First-principles data

Q: What does DFT-LDA give for the (010) surface of Sn2PbSi (tin lead silicide) (No. 11) (d_slab = 8.9 Å) (remark: doubtful: it includes the strain energy of another functional's geometry)?
A: The surface energy per unit area is 0.78 J m-2.

Task: estimate the MACE-MPA-0 (machine-learned potential) result for manganese on the nickel site (MnNi) in CoNiSi4 (cobalt nickel silicide) (No. 123) (1 of 4 replaced).
Answer: ΔE_sub 0.57 eV

Q: What does TPSS give for a neutral missing oxygen atom (VO) (site 1 of 4) in Ti2HfGeO8 (No. 35) (24-atom cell, μi = μi(pure element)) (remark: doubtful: it includes the strain energy of another functional's geometry)?
A: The E_f is 4.00 eV.

Task: estimate the HSE06@PBE result for Ga2PAs (No. 160).
Answer: computed widest DOS gap near the Fermi level EF 1.845 eV and computed ε(lowest unoccupied) − ε(highest occupied) 1.845 eV
Experimentally, GaP0.5As0.5 (alloy, F-43m) has a band gap of 2.05 eV.

Task: estimate the GGA-PBEsol result for the (010) surface of Ta3Mo2 (Fmmm) (6.9 Å film).
Answer: surface energy per unit area 2.85 J m-2

Task: estimate the HSE06@PBE result for SnSSe (P21/m).
Answer: computed band gap Eg 1.43 eV
Measurements on SnSSe (alloy, P-3m1) find a band gap of 1.59 eV (nanostructure, diffuse reflectance).

Q: What does PBE+D4 give for zinc-blende CdTe?
A: The V/N is 35.1 Å^3/atom.
Experiment gives it a volume of 34.01 Å³/atom (diffraction).

Q: What does GGA-PBEsol give for cadmium on the gold site (CdAu) (site 1 of 3) in intermetallic Au5CuSn6 (No. 12) (1 of 15 replaced)?
A: The a is 13.18 Å, the lattice parameter b is 4.323 Å, the cell length c is 9.238 Å, the average nearest-neighbor distance at the 8-coordinate dopant site is 2.881 Å and the change in average atomic volume is 0.859 %.